DFT results

When gallium(III) arsenide is calculated with hybrid DFT (HSE06), the computed largest spacing between adjacent energy levels near the Fermi level is 1.081 eV and the computed HOMO-LUMO energy gap ΔE<sub>HL</sub> is 1.081 eV. Measurements on it find a band gap of 1.42 eV (sphalerite, 298 K). We ran DFT (PBEsol) on substitutional nitrogen on the oxygen site (NO) (next to 1 Hf and 1 Ti) in HfGeTi<sub>2</sub>O<sub>8</sub> in P3, no. 143 (dopant: N, 12.5%) and found that its total magnetic moment per cell is 1 μB and its maximum atom-resolved spin moment is 0.542 μB. When MgGeN2 in R3m is calculated with PET-MAD-S 1.6 (machine-learned potential), the V/N is 11.9 A^3/atom. We ran DFT (PBE) on substitutional ruthenium (RuCo) in fcc cobalt (1/27 substitution) and found that its electronic density of states near the Fermi level (within about 0.4 eV) is 1.264 states/eV per atom, its spin polarization near the Fermi level is -44.42 % and its maximum atom-resolved spin moment is 1.656 μB. When α-tantalum hemicarbide is calculated with DFT (PBEsol), the electronic density of states near the Fermi level (within about 0.2 eV) is 0.234 states/eV per atom. When a (101) surface slab of CaFe<sub>2</sub>P<sub>2</sub> (≈7 Å thick, P → Sb substitution at the outermost P sites) is calculated with DFT (PBE), the electron work function is 4.56 eV. When the (11-20) TiAl<sub>4</sub> surface in R-3m, no. 166 (5.9 Å thick layer) is calculated with DFT (r2SCAN), the computed energy gap is 0.00 eV. We ran rev-vdW-DF2 on neutral hydrogen at an interstitial site (H<sub>i</sub>) in ordered In<sub>0.25</sub>Ga<sub>0.75</sub>Se<sub>0.75</sub>S<sub>0.25</sub> in P3m1, no. 156 (32-atom host supercell, chemical potentials taken from the elemental phases) (remark: doubtful: it includes the strain energy of another functional's geometry) and found that its defect formation enthalpy ΔH<sub>f</sub> is 1.43 eV. We ran MACE-MPA-0 (machine-learned potential) on Li4Ag2InBi in R3m (remark: without LO-TO splitting) and found that its highest Γ-point phonon frequency is 297 cm-1. When the (11-20) Ga<sub>3</sub>P<sub>2</sub>Sb surface in P3m1, no. 156 (4.0 Å thick layer) is calculated with DFT (PBE), the electron affinity χ is 3.64 eV. We ran DFT (LDA) on ScGaIn2O6 in R3 and found that its G<sub>Hill</sub> is 75.61 GPa, its VRH Young's modulus is 200.9 GPa, its elastic constant C<sub>11</sub> is 329.2 GPa, its elastic constant C<sub>12</sub> is 171.7 GPa, its elastic constant C<sub>13</sub> is 131.1 GPa and its elastic constant C<sub>33</sub> is 257.5 GPa. When substitutional chlorine on the tellurium site (ClTe) (site 3 of 4) in ordered HgS<sub>0.2</sub>Te<sub>0.8</sub> in R3m, no. 160 (dopant: Cl, 25%) is calculated with TPSS, the electronic density of states near the Fermi level (within about 0.4 eV) is 0.245 states/eV per atom. When the (001) YIn<sub>2</sub>N<sub>3</sub> surface in Immm, no. 71 (10.0 Å thick layer) is calculated with DFT (PBEsol), the electron work function is 4.97 eV. We ran DFT (PBEsol) on the (0001) InCu<sub>3</sub>O<sub>2</sub> surface in R-3m, no. 166 (16.2 Å thick layer) and found that its average nearest-neighbour interatomic distance is 1.922 angstrom, its distance between the top and bottom atomic planes of the slab is 14.15 angstrom and its shortest interatomic distance d<sub>min</sub> is 1.809 angstrom. We ran RPBE on a neutral sodium-site vacancy (VNa) (site 4 of 4) in Na<sub>6</sub>Cl<sub>5</sub>Br in P2/m, no. 10 (24-atom host supercell, chemical potentials taken from the elemental phases) (remark: doubtful: it includes the strain energy of another functional's geometry) and found that its defect formation enthalpy ΔH<sub>f</sub> is 4.44 eV. We ran r²SCAN+D3(BJ)-ATM on NbN in I41md and found that its V/N is 10.8 A^3/atom. Experimentally, NbN (Fm-3m) has a volume of 10.52 Å³/atom (diffraction).